Simulation summary

tetragonal PbSnSSe (P4/mmm), under uniaxial strain of +1% in the [110] direction
functional: LDA
lowest zone-centre optic mode frequency (negative when imaginary): -95.24 1/cm

IrCuF8 (Imm2), -2.25% uniaxial strain along [100]
functional: GGA-PBE
total magnetic moment per atom: 0.20 μB per atom

WTi2VO8 (Pm)
functional: PET-OMat-S (machine-learned potential)
remark: without LO-TO splitting
highest Γ-point phonon frequency: 798 1/cm

tetragonal SnO₂ (P4₂/nmc), constrained to the ZrO₂ lattice
functional: AM05
bulk modulus B: 209 GPa
lab value: unstrained SnO2 (rutile, P42/mnm): bulk modulus 212.3 GPa

tetragonal Bi₂TaNb₃Ge₄Sb₂ (I4mm)
functional: r2SCAN+rVV10
N(E) within ~0.4 eV of EF: 0.264 states/eV per atom

rhombohedral ScAsSe₂Te (R3m), constrained to the ScSbSe₂Te lattice
functional: r2SCAN+rVV10
remark: without LO-TO splitting
highest Γ-point phonon frequency: 250 1/cm

orthorhombic Al₇PAs₆ (Imm2)
functional: GGA-PBE
cell parameter a: 4.035 Å
unit-cell edge length b: 28.23 Å
c: 5.698 Å
ρ_calc: 3.425 g/cc
mean NN distance: 2.456 Å
shortest As–X distance (X in the first shell): 2.474 Å

rhombohedral Li₂TaNbS₆ (R3)
functional: GGA-PBEsol
computed min. direct gap: 0.826 eV

CoClBr, 2D sheet
functional: GGA-PBE
remark: doubtful
work function Φ: 5.60 eV

TiSnS4, sheet, +1.2% biaxial strain in its plane
functional: r²SCAN
computed E_gap: 0.43 eV

rhombohedral CaMnF₂I₂ (R-3m)
functional: PET-OMat-S (machine-learned potential)
single-crystal elastic constant C11: 14.28 GPa
single-crystal elastic constant C12: 5.23 GPa
single-crystal elastic constant C13: 6.80 GPa
single-crystal elastic constant C33: 22.03 GPa
single-crystal elastic constant C44: -31.92 GPa

CsCu3O2 (P-3m1)
functional: GGA-PBE
remark: doubtful
c: 5.737 Å
lab value: a = 5.25, c = 5.442 Å (diffraction)